Computed values

At the r²SCAN level, the point defect $\mathrm{Al_{Sn}}$ in Cu$_{2}$CdSnS$_{3}$Se (Cm, monoclinic) (site fraction 1/4) shows a lattice parameter a of 7.942 Å, a b-axis lattice constant of 7.917 Å, a unit-cell edge length c of 6.758 Å, an average distance from the impurity site to the 4 nearest atoms of 2.307 Å and a relative variation of the volume per atom of -1.819 %.
At the rVV10 level, the neutral point defect $\mathrm{Pd_{Se}}$ in 1T-PdSe$_{2}$ (27-atom cell, Se-rich growth conditions) shows an energy of formation of 1.31 eV.
At the CAM-B3LYP level, Y substituting for La in MgLa2GeO6 (R-3) (1 in 8) shows a computed maximum bandgap in the neighbourhood of the Fermi energy of 9.448 eV and a computed energy gap between occupied and unoccupied states of 9.448 eV.
According to GGA-PBEsol, the point defect $\mathrm{Al_{In}}$ in SrMg$_{5}$In$_{2}$ (Immm, orthorhombic) (site fraction 1/6) has a substitution energy of 0.47 eV.
At the HSE level, ThPt2Si2 (Fmmm) shows a DOS within ~0.4 eV of E$_{F}$ of 0.369 states/eV per atom.
According to SOGGA, the (001) surface of Co5Ga6 (Immm) (6.0 Å film) has an E$_{vac}$ − E$_{F}$ of 4.75 eV.
According to r²SCAN, the neutral point defect $\mathrm{V_{La}}$ in ordered LaPd$_{2}$Sb$_{1.5}$As$_{0.5}$ (P$\bar{4}$m2, tetragonal) (supercell size: 30 atoms) has a mean radial shift ⟨Δr⟩ of the defect's first neighbours (negative if inward) of 0.008 Å and a maximum host-atom displacement of 0.129 Å.
When ScNbO4 (P2/c) is measured, the band gap is 4.8 eV (monoclinic wolframite-type, powder, UV-vis diffuse reflectance). According to HSE, wolframite-type ScNbO$_{4}$ has a computed maximum bandgap in the neighbourhood of the Fermi energy of 5.129 eV and a computed energy gap between occupied and unoccupied states of 5.129 eV.
According to HSE, GaSiO3 (P-31m) has a computed band-gap energy of 5.42 eV.
At the PET-MAD-S 1.6 (machine-learned potential) level, Pb substituting for Sn in RaB2SnO6 (R-3) (1 in 7) shows a substitution energy of 2.52 eV.
According to r2SCAN+SOC, Sr$_{5}$Ag$_{3}$ (Fmmm, orthorhombic) has a DOS within ~0.4 eV of E$_{F}$ of 0.676 states/eV per atom.
At the BEEF-vdW level, the neutral point defect $\mathrm{V_{Br}}$ (site 2 of 2) in WTlOBr$_{4}$ (C2/m, monoclinic) (28-atom supercell, elemental reference states) (remark: doubtful: it includes the strain energy of another functional's geometry) shows an energy of formation of 1.99 eV.